First-principles data

r2SCAN+D4 gives SOCl2 (space group P21/c) a volumetric mass density of 2.08 g/cm3 and an energy relative to the most stable decomposition products of -45 meV per atom.
DFT-r2SCAN predicts that LiCuFe2Se4 (space group Fmm2, No. 42) has an energy relative to the most stable decomposition products of 22 meV per atom.
DFT-PBE gives Pb3O2(TeO3) (space group Cmc2_1, No. 36) an atomic volume of 21 Å³/atom.
When Y3Au3Sb4 (I-43d) is measured, the volume is 23.66 Å³/atom (diffraction). DFT-r2SCAN predicts that Y3Au3Sb4 (space group I-43d, No. 220) has an atomic volume of 24 Å³/atom.
DFT-PBE gives ScMgNi4 (space group R-3m) a volumetric mass density of 6.22 g/cm3, an energy relative to the most stable decomposition products of 36 meV per atom, a cohesive energy of 4.50 eV atom⁻¹ and a N(EF) of 1.01 per eV per atom.
DFT-HSE06 gives beryllium tungstate (space group F-43m, No. 216) a calculated smallest direct gap of 6.62 eV.
r2SCAN+U predicts that NaCrVF6 (space group R3) has a net magnetization of 0.0 μB per atom.
r2SCAN+rVV10 predicts that TlCrTe2 (space group P-3m1, No. 164) has an atomic volume of 28 Å³/atom.